Bi2GeO5 (Cmc2_1, #36), +3% biaxial strain in the (001) plane, other dimensions held | HSE06 | calculated minimum direct band gap 3.816 eV [lab value: Bi2GeO5 (orthorhombic, Cmc21): optical gap = 3.35 eV (powder, nanostructure, from absorption edge near 370 nm, nanosheet microflowers, UV-vis diffuse reflectance)]
SrPbO2 (P-3m1, #164), on the lattice of BaSrO2 | HSE06 | calculated minimum direct band gap 1.803 eV
Mg2Cd6S7Se (P3m1, #156) | HSE06 | calculated minimum direct band gap 2.009 eV | median energy of optical transitions 7.085 eV
C14H8Se2 (P21/c), +2% biaxial strain in the (100) plane, other dimensions held | evGW@r2SCAN | calculated minimum direct band gap 4.705 eV
Mg2GaAl3O8 (R3m), +2.4% biaxial strain in the (10-10) plane, other dimensions held | mBJ | calculated minimum direct band gap 5.255 eV
SrPbMo2O8 (I-4), +1.6% uniaxial strain along [001] | RS-DDH | calculated minimum direct band gap 5.351 eV
Be2Zn2STe3 (Pmm2), at 1.5 GPa | B1WC | calculated minimum direct band gap 2.355 eV | median energy of optical transitions 6.011 eV
Hg3ZnS2Se2 (Cmm2, #35) | mBEEF (remark: doubtful: the gap is so narrow that the bands may be crossed or inverted) | calculated minimum direct band gap 0.138 eV
SnIBr2 (C2/m), -1% biaxial strain in the (001) plane | LDA | calculated minimum direct band gap 1.293 eV
CsInZnSe2 (Cmme, #67) | vdW-DF3-opt1 (remark: doubtful: the gap is so narrow that the bands may be crossed or inverted) | calculated minimum direct band gap 0.113 eV
CO (Pnma) | rev-vdW-DF2 | calculated minimum direct band gap 5.511 eV
chalcopyrite magnesium silicon phosphide | HSE06 | calculated minimum direct band gap 2.006 eV | directional harmonic mean hole mass ⟨1/mh*⟩⁻¹ 0.356 mₑ | median energy of optical transitions 5.628 eV [lab value: band gap = 2.34 eV (chalcopyrite, UV-vis-NIR transmittance)]
InAlPAs (R3m) | HSE06 | calculated minimum direct band gap 1.406 eV
CuCdHgGaSe4 (I-4, #82) | GW (G0W0 from HSE06) | calculated minimum direct band gap 0.891 eV
wurtz-kesterite Ag2ZnSiS4 | B3PW91 | calculated minimum direct band gap 3.378 eV [lab value: optical gap = 3.28 eV]
Ga4Al3InAs6Sb2 (Cm, #8) | HSE06 | calculated minimum direct band gap 0.960 eV | directional harmonic mean hole mass ⟨1/mh*⟩⁻¹ 0.175 mₑ